DFT results

1. PbBi2S4 (Pnma): BEEF-vdW (remark: it relaxed far from the starting structure) volume per atom 27.3 Å^3/atom [measured: volume = 25.03 Å³/atom (diffraction)]
2. langasite-type Ca$_{3}$Ga$_{3}$TaSi$_{2}$O$_{14}$: AM05 volume per atom 12.4 Å^3/atom [measured: volume = 12.35 Å³/atom (diffraction)]
3. Fe$_{2}$CoGa (F$\bar{4}$3m): PBEsol volume per atom 11.2 Å^3/atom [measured: Fe2CoGa (Fm-3m): volume = 11.99 Å³/atom (diffraction)]
4. Ir$_{2}$S$_{3}$ (Pbcn): HSE06 volume per atom 15.6 Å^3/atom
5. SrCu$_{2}$O$_{2}$ (I4$_{1}$/amd): LDA volume per atom 13.7 Å^3/atom
6. 9R-BaRuO$_{3}$ (R$\bar{3}$m): LDA volume per atom 13.0 Å^3/atom [measured: volume = 13.78 Å³/atom (diffraction)]
7. CeIn$_{3}$ (Pm$\bar{3}$m): PBE0 volume per atom 26.3 Å^3/atom [measured: volume = 25.80 Å³/atom (diffraction)]
8. CeSi (Pnma): PET-OMat (a learned potential that was trained on PBE), at its own relaxed structure and not DFT's volume per atom 23.3 Å^3/atom [measured: volume = 24.42 Å³/atom (diffraction)]